Calculated properties

We ran HSE06 hybrid DFT on GeSb2O5 (Cmc21) and found that its net magnetic moment is 0.00 μB/atom.
When stannite copper cadmium tin selenide (I-42m) is calculated with r2SCAN+rVV10, the share of the equilibrium shape on {001} is 24.8 %.
Experimentally, BaLa2ZnO5 (I4/mcm) has an optical gap of 4.7 eV (roughly, from a Tauc plot for an indirect gap, at an unstated temperature, by diffuse reflectance, on a powder). When BaLa2ZnO5 (I4/mcm) is calculated with HSE06 hybrid DFT, the calculated band gap is 4.66 eV.
We ran r2SCAN meta-GGA on Al24VB7N32 (P1) (remark: the magnetic order is undecided) and found that its net magnetic moment is 0.03 μB/atom.
When ordered Mg0.25Cd0.25Zn0.5O(112) (I-42m) is calculated with r2SCAN meta-GGA, the surface energy is 1.46 J/m2.
We ran r2SCAN meta-GGA on the (11-20) surface of ZrTiAl intermetallic (P63/mmc) and found that its surface energy is 1.94 J/m2.
We ran r2SCAN meta-GGA on Ti2Sn3 (Cmce) and found that its bulk modulus is 95 GPa.
When V4Ni2N (Fd-3m) is calculated with r2SCAN meta-GGA, the formation energy is -0.62 eV/atom.
When OsSbTe (P21/c) is calculated with r2SCAN+rVV10, the volume is 22.3 Å³/atom.
When LaIr2Zn2 intermetallic (P4/mmm) is calculated with r2SCAN meta-GGA, the shear modulus is 32 GPa and the Young's modulus is 90 GPa.
We ran r2SCAN+rVV10 on the yttrium aluminum telluride Y5Al2Te2 (Cmce) and found that its density is 5.13 g/cm³, its energy above competing phases is -17 meV/atom, its cohesive energy is 4.77 eV/atom and its states at Fermi level is 0.51 per eV per atom.
We ran r2SCAN meta-GGA on RhPt3 intermetallic (I4/mmm) and found that its density is 18.93 g/cm³, its energy above competing phases is -1 meV/atom and its states at Fermi level is 1.26 per eV per atom.
When the potassium gold bromide KAuBr3 (Pm-3m) is calculated with r2SCAN meta-GGA, the shear modulus is 13 GPa and the Young's modulus is 35 GPa.
When the thulium titanium oxide Tm2TiO5 (Pnma) is calculated with r2SCAN meta-GGA, the bulk modulus is 159 GPa.
We ran r2SCAN+rVV10 on tetraarsenic tetraselenide(11-2) (P21/c) and found that its surface energy is 0.20 J/m2.
When Mg_i in orthorhombic germanium disulfide is calculated with r2SCAN, against HSE06's band edges (remark: relaxed again to a c axis 8% longer than its try's), the defect's donor level, below the conduction-band bottom is 1.77 eV and the defect's deepest level, from the nearer band edge is 1.77 eV.